Task: estimate the DFT-PBEsol result for MgCdHgSe3 (Cm).
Answer: volume 27.7 Å³ per atom

Task: estimate the PET-MAD-S 1.6 (machine-learned potential) result for CsNaPo (#129).
Answer: volume 42.5 Å³ per atom

Q: What does r2SCAN+SOC give for SrAlPdGe2 (I-4m2)?
A: The volume is 19.9 Å³ per atom.

Task: estimate the MS1 result for Hf4SnC2Se (#187).
Answer: volume 16.4 Å³ per atom

Q: What does rVV10 give for HfSnPtSe6 (#146) (at a pressure of 3 GPa)?
A: The volume is 23.7 Å³ per atom.

Task: estimate the DFT-PBEsol result for Al3P2As (#119) (ε_biax = +0.5% in the (001) plane).
Answer: volume 21.4 Å³ per atom

Q: What does r2SCAN+D3(BJ) give for ordered WS1.5Te0.5 (#156) (+2% [11-20] uniaxial strain)?
A: The volume is 19.8 Å³ per atom.

Q: What does PET-MAD-S 1.6 (machine-learned potential) give for Pd4AuIn (#12) (at a pressure of 12 GPa)?
A: The volume is 15.0 Å³ per atom.

Q: What does DFT-HSE06 give for TiV4W (#216) (ε_biax = -1% in the (001) plane)?
A: The volume is 14.0 Å³ per atom.

Task: estimate the r2SCAN+D3(BJ) result for NbW2S4Te2 (#8) (at a pressure of 3 GPa).
Answer: volume 19.7 Å³ per atom

Q: What does DFT-HSE06 give for ScZr2MgN (P4/mmm) (+0.8% biaxial strain in the (001) plane)?
A: The volume is 18.3 Å³ per atom.

Task: estimate the DFT-PBEsol result for V6WSn (#200).
Answer: volume 14.2 Å³ per atom

Task: estimate the PET-MAD-S 1.6+D3(BJ) (machine-learned potential) result for Li3LuAs2 (#12).
Answer: volume 16.2 Å³ per atom

Q: What does vdW-DF3-opt1 give for cubic tin telluride (-0.75% [001] uniaxial strain)?
A: The volume is 31.4 Å³ per atom.
Measurements on unstrained SnTe (Fm-3m) find a volume of 31.55 Å³/atom (diffraction).

Task: estimate the DFT-r2SCAN result for V5Pt (#65).
Answer: volume 13.5 Å³ per atom

Q: What does DFT-r2SCAN give for aluminum vanadate (#13)?
A: The volume is 9.1 Å³ per atom.

Q: What does r2SCAN-L give for In2AlNSb2 (#156) (at a pressure of 6 GPa)?
A: The volume is 23.8 Å³ per atom.

Task: estimate the DFT-r2SCAN result for Ti2VMo2 (#166).
Answer: volume 15.4 Å³ per atom

Q: What does DFT-PBEsol give for Cu2Hg2In2TeS5 (P1)?
A: The volume is 23.6 Å³ per atom.

Task: estimate the DFT-HSE06 result for ordered Cs0.5K0.5MgSb0.75As0.25 (#107).
Answer: volume 33.7 Å³ per atom

Task: estimate the DFT-r2SCAN result for ordered In0.4Al0.6As (#119) (at a pressure of 4 GPa).
Answer: volume 23.7 Å³ per atom

Q: What does MACE-MPA-0+D3(BJ) (machine-learned potential) give for CdHfN2 (#122)?
A: The volume is 15.4 Å³ per atom.

Q: What does DFT-r2SCAN give for W2GaSi3 (#99)?
A: The volume is 13.9 Å³ per atom.

Q: What does optB88-vdW give for HgP2 (#33)?
A: The volume is 23.3 Å³ per atom.

Task: estimate the DFT-r2SCAN result for CaLaMg4As4 (#12).
Answer: volume 23.7 Å³ per atom

Task: estimate the AM05 result for TiRh2Al3 (#123) (ε_biax = -0.75% in the (001) plane).
Answer: volume 14.0 Å³ per atom

Q: What does DFT-r2SCAN give for tetragonal yttrium niobate (-0.75% [001] uniaxial strain)?
A: The volume is 12.3 Å³ per atom.
When unstrained YNbO4 (C2/c) is measured, the volume is 12.36 Å³/atom (diffraction).

Q: What does vdW-DF-cx give for PdCu4Sn (F-43m)?
A: The volume is 13.6 Å³ per atom.

Task: estimate the MS-B86bl result for MoAl2Cu (#123).
Answer: volume 14.2 Å³ per atom

Task: estimate the DFT-r2SCAN result for Cs2SnHgBr6 (#148).
Answer: volume 37.0 Å³ per atom

Task: estimate the DFT-HSE06 result for Hf2Pd3Ag (#99) (+0.5% [001] uniaxial strain).
Answer: volume 17.3 Å³ per atom

Q: What does DFT-r2SCAN give for Hf2N2Se (#164)?
A: The volume is 14.9 Å³ per atom.